Simulation summary

compound, space group, case, functional, result, experiment
mercury zinc telluride (HgZn₂Te₃), "Cc, no. 9", (221̄)-oriented surface, r2SCAN+rVV10, specific surface energy 0.46 J/m2, -
Ba₂OTe, "P4/nmm, no. 129", -, r2SCAN+rVV10, atomic volume 31.7 Å³/atom, "volume = 31.49 Å³/atom (200 K, diffraction)"
Mg3ZnS4, Pmn21, -, HSE06, theoretical band-gap energy 4.25 eV, -
hafnium tantalum germanide (Hf₂TaGe₂), "P4/mbm, no. 127", (211)-oriented surface, r2SCAN, vacuum work function 4.10 eV, -
ordered Sr₀.₅Ca₀.₅P (112̄0) surface, "P6̄2m, no. 189", -, r2SCAN+rVV10, specific surface energy 0.89 J/m2, -
K2ZnSiTe4, I-42m, (110) surface, r2SCAN, specific surface energy 0.20 J/m2, -
scandium indium oxide (Sc₄In₂O₉), "P3̄c1, no. 165", -, HSE06, theoretical band-gap energy 5.43 eV, -
K2AlH4F, P4/mmm, -, r2SCAN, density ρ 1.67 g/cm³; decomposition energy (negative if stable) 38 meV atom⁻¹; cohesive energy 2.86 eV/atom, -